[GW (G₀W₀@PBE)] NaLiV2O4 (P-3m1): theoretical minimum direct band gap = 1.732 eV
[LDA] Ni3Pt3CoMn (P-4m2, No. 115): near-Fermi-level density of states (DOS, window half-width ≈ 0.2 eV) = 1.300 states/eV per atom, electron spin polarization in an energy window around E_F = -36.01 %, largest on-site spin moment = 3.235 Bohr magnetons
[r²SCAN] Pt3Ta (Pmmn, No. 59), -2% (001) biaxial strain: a-axis lattice constant = 4.498 Å, b = 5.460 Å, c = 4.990 Å, ρ_calc = 20.76 g/cm^3, avg. NN distance r_NN = 2.728 Å, smallest first-neighbour distance of platinum = 2.725 Å [measured: Pt3Ta (Pmmn): a = 4.56, b = 5.538, c = 4.874 Å (diffraction, on the paper's own axes)]
[SevenNet-l3i5 (machine-learned potential)] Ni2PtFe (R-3m, No. 166): c44 = 81.35 GPa, Poisson's ratio (Voigt–Reuss–Hill average) = 0.324, polycrystalline P-wave velocity = 4.822 km/s, aggregate shear-wave velocity V_S = 2.461 km/s, Θ_D (elastic) = 353.8 K
[PBEsol] GaIn3Sb2P2 (Cmm2, No. 35), external pressure of 1 GPa: distance from gallium to the furthest atom in its first coordination sphere = 2.618 Å, relative volume variation = -1.732 %
[r²SCAN] Sc7Cl10 (C2/m, No. 12), -1% (001) biaxial strain: near-Fermi-level density of states (DOS, window half-width ≈ 0.4 eV) = 0.449 states/eV per atom
[PBE+U] HgCd3O4 (P4/mmm, No. 123), same cell size and shape as MnCd3O4: near-Fermi-level density of states (DOS, window half-width ≈ 0.4 eV) = 0.084 states/eV per atom
[PET-MAD-S 1.6+D3(BJ) (machine-learned potential)] CaF2 (P42/mnm, No. 136), +3.6% (001) biaxial strain: elastic strain energy = 12.97 meV atom⁻¹, average in-plane normal stress (+ tensile, − compressive) = 3.540 GPa
[optB88-vdW] AlGaSb2 (F-43m, No. 216): hole eff. mass (directional harmonic avg.) = 0.088 m_0
[LDA] RuCo2Si6 (Immm), at 10 GPa: theoretical band-gap energy = 0.00 eV
[PBE] MnLi2F6 (P42/mnm, No. 136): largest on-site spin moment = 2.693 Bohr magnetons
[r²SCAN] Ga4PAs3 (Amm2, No. 38) (remark: without LO-TO splitting): ω_max(Γ) = 345 cm^-1
[PBE] Ga3Ag2 (P-3m1, No. 164), same cell size and shape as Ni2Ga3: isotropically averaged Drude plasma energy = 7.739 eV, bare in-plane plasma frequency ω_p,ab = 7.942 eV, Drude ħω_p (c-axis component) = 7.316 eV, directionally averaged resistivity–mean free path product = 9.017 10⁻¹⁶ Ω m², in-plane ρλ product = 8.720 10⁻¹⁶ Ω m², c-axis resistivity–mean free path product = 9.678 10⁻¹⁶ Ω m²
[PBE] Hg3Zn2Se2Te3 (R3m), -2.4% uniaxial strain along [11-20]: c = 55.06 Å, ρ_calc = 6.803 g/cm^3, avg. NN distance r_NN = 2.662 Å, smallest first-neighbour distance of selenium = 2.483 Å, distance from selenium to the furthest atom in its first coordination sphere = 2.726 Å, mean strain normal to the load axis = 0.778 %
[RPBE] Rb2Cs3Br2I3 (I4/mmm, No. 139), uniaxially strained by +2.4% along [001], zero transverse strain: theoretical minimum direct band gap = 4.049 eV
[PBE+D3(BJ)] 1T-PtSe2 (P-3m1, No. 164), -2% (0001) biaxial strain: lowest optical phonon frequency at Γ (imaginary shown as negative) = 165.1 cm^-1
[PBE+D3(BJ)] ReNbS3Se (P3m1, No. 156): ΔH_f = -0.72 eV/atom
[rSCAN] HfPt2Se6 (P-3m1), +1% uniaxial strain along [1-100]: near-Fermi-level density of states (DOS, window half-width ≈ 0.2 eV) = 0.104 states/eV per atom
[r²SCAN+D3(BJ)] W2Se3S (Cm, No. 8): ΔH_f = -0.70 eV/atom
[MACE-MPA-0 (machine-learned potential)] TaHf (P4/mmm, No. 123): lowest optical phonon frequency at Γ (imaginary shown as negative) = 67.51 cm^-1
[HSE03] Ti2SnSrO6 (P4/mmm, No. 123): theoretical minimum direct band gap = 2.454 eV
[PBE] Ca3Hg2 (P4/mbm), +0.75% biaxial strain in the (110) plane: theoretical band-gap energy = 0.00 eV
[PBEsol] CuI2, ultrathin sheet: lowest optical phonon frequency at Γ (imaginary shown as negative) = 55.78 cm^-1
[LDA] Co3GeSi4 (R3): ΔH_f = -0.16 eV/atom
[PBEsol+D3(BJ)] CsCl-type LiAg (Pm-3m, No. 221): near-Fermi-level density of states (DOS, window half-width ≈ 0.2 eV) = 0.293 states/eV per atom, avg. Fermi velocity v_F = 10.31 10⁵ m/s, G_Hill = 20.13 GPa, VRH-averaged elastic modulus E = 54.59 GPa, c11 = 70.99 GPa, c12 = 59.32 GPa
[PBE] FeMoTi2 (P2/m, No. 10), uniaxial [001] strain of +1%: a-axis lattice constant = 2.756 Å, b = 4.125 Å, c = 5.192 Å, ρ_calc = 7.032 g/cm^3, avg. NN distance r_NN = 2.568 Å, smallest first-neighbour distance of molybdenum = 2.607 Å
[PBE+D3(BJ)] ZrS2 (Pa-3, No. 205): mean atomic volume = 20.7 Å3/atom
[PBEsol] Ag2O (Fm-3m): mean atomic volume = 15.1 Å3/atom [measured: Ag2O (Pn-3m): volume = 17.98 Å³/atom (diffraction)]
[r²SCAN] Cd3Pb3STe5 (Pmmm, No. 47): ρ_calc = 7.444 g/cm^3, avg. NN distance r_NN = 3.050 Å, a-axis lattice constant = 4.424 Å, b = 6.158 Å, c = 13.34 Å, avg. NN distance at the Cd site (6 neighbors) = 3.121 Å
[PBEsol] SbAlAs2 (P3m1, No. 156), same cell size and shape as GaAlAs2: avg. NN distance r_NN = 2.637 Å, avg. NN distance at the Sb site (4 neighbors) = 2.849 Å
[PBE+D3(BJ)] HAlO2 (Pmn21): mean atomic volume = 7.1 Å3/atom [measured: volume = 7.05 Å³/atom (diffraction)]
[PBEsol] Al2CoCu (Fm-3m, No. 225): mean atomic volume = 12.1 Å3/atom